According to GFN1-xTB (tight binding), InB5N6 [P-62m] (at 2 GPa) has a volume of 9.9 Å³ per atom.

According to PBE+D3(BJ), SnVS4 [P2/m, No. 10] (+0.8% [001] uniaxial strain) has a volume of 19.5 Å³ per atom.

According to LDA, ordered In0.75Ga0.25Se [P3m1, No. 156] (-1% (0001) biaxial strain) has a hole mass (harmonic mean over directions) of 0.105 m_e.

According to PET-MAD-S 1.6 (machine-learned potential), NiNbSi4 [Amm2, No. 38] (under 4 GPa pressure) (remark: doubtful: it relaxed to a cell whose proportions differ from the given one's by over 8%) has a volume of 13.0 Å³ per atom.

According to r2SCAN, antiperovskite Sc3InN [Pm-3m] has a volume of 17.8 Å³ per atom. Measurements on Sc3InN (Pm-3m) find a volume of 17.60 Å³/atom (diffraction).

According to PBE, BaCaSi4 [P2/m] has a formation energy of -0.35 eV per atom.

According to LDA, Al2O3 [R3m] has an energy relative to the C2/m structure of 65.66 meV/atom.

According to SevenNet-0 (machine-learned potential), ordered AlSe0.5S0.5 [Pmn21, No. 31] has a bulk modulus of 18 GPa.

According to PBE+D3, t-tellurium (under 2 GPa pressure) (remark: without LO-TO splitting) has a highest zone-center phonon of 127 cm⁻¹. Experimentally, Te (P3221) at ambient pressure has a highest zone-centre phonon of 141 cm⁻¹ (Raman at room temperature).

According to r2SCAN, B-niobia (+1.6% [010] uniaxial strain) (remark: doubtful: differences from other cells or methods may come from unequal k-meshes, smearings or other settings) has an electron effective mass of 1.26 electron masses. In the lab, Nb2O5 (α) shows an electron mass of 4 m_e (oxygen-deficient, n-type, Seebeck effect).

At the r2SCAN level, Al2CuNi [P4/mmm, No. 123] (+1% (100) biaxial strain) shows a density of states within about 0.2 eV of the Fermi level of 0.213 states/eV per atom, a mean Fermi velocity of 9.547 10⁵ m/s, an energy relative to the unstrained cell of 1.666 meV/atom and a mean in-plane stress, positive in tension of 2.155 GPa.

According to LDA, WC [P63mc] has a density of states within about 0.2 eV of the Fermi level of 0.254 states/eV per atom and a mean Fermi velocity of 3.352 10⁵ m/s.

At the PET-OMAD-S (machine-learned potential) level, YSc3Al2N6 [P3m1] (P3m1 order with 25% unlike pairs) shows a formation energy of -1.71 eV per atom.

At the LDA level, NbAs [I41md] shows an elastic constant C44 of 83.94 GPa, a Poisson's ratio (Hill average) of 0.281, a longitudinal speed of sound in a polycrystal of 6.154 km/s, a transverse speed of sound in a polycrystal of 3.395 km/s and an elastic Debye temperature of 438.9 K. In experiments on NbAs (I41md), the Debye temperature is 450 K (Weyl semimetal phase, single crystal, calorimetric, thermal relaxation calorimetry).

At the GW (G0W0@PBE) level, zinc-blende SiGe [F-43m] shows a calculated band gap of 1.02 eV. Experimentally, Si0.5Ge0.5 (alloy, amorphous) has an optical gap of 1.45 eV (film, hydrogenated a-Si,Ge:H, about 50 at.% Ge, glow discharge, Tauc plot).

According to PBE+D3(BJ), Zn2Na2CSe [P4mm, No. 99] has a hole mass (harmonic mean over directions) of 1.028 m_e.

According to PBE, AlYIn2N4 [P3m1, No. 156] (+1.5% (0001) biaxial strain) has an energy relative to the unstrained cell of 4.133 meV/atom and a mean in-plane stress, positive in tension of 3.009 GPa.

According to WC, MnO2 [Fd-3m] (remark: not the ground state) has a largest spin moment on one atom of 2.658 μB. Measurements on MnO2 (P42/mnm) find an ordered moment of 2.34 μB (for Mn).

According to PBE, tetragonal lead titanium oxide [P4mm, No. 99] (+3.6% [001] uniaxial strain) has a mean transverse strain of -0.616 %.

According to GW (G0W0@PBE), rubidium bromide [Pm-3m, No. 221] (-1% (001) biaxial strain) has a calculated smallest direct gap of 7.065 eV. Measurements on unstrained RbBr (rocksalt, Fm-3m) find a band gap of 7.4 eV.

At the PBE level, Pb2Ge2C [Cm, No. 8] (at the lattice parameters of Sn2Ge2C) shows a calculated band gap of 0.00 eV.

At the LDA level, BaVSe3 [P63/mmc] (spins ferromagnetic) shows a magnetic moment of 0.15 μB per atom.

According to PBEsol, orthorhombic perovskite SRO (-2% [001] uniaxial strain) has a volume of 11.8 Å³ per atom. When unstrained SrRuO3 (Pnma) is measured, the volume is 12.08 Å³/atom (diffraction).

According to LDA, a free-standing 2D crystal of antimony tritelluride (under an in-plane biaxial strain of +2%) has an ionization energy of 5.31 eV.